Calculated properties

zinc-blende BeTe, at p = 4 GPa | HSE06 | calculated band-gap energy: 2.45 eV [experimental value: BeTe (zincblende, F-43m) at ambient pressure: band gap 2.7 eV]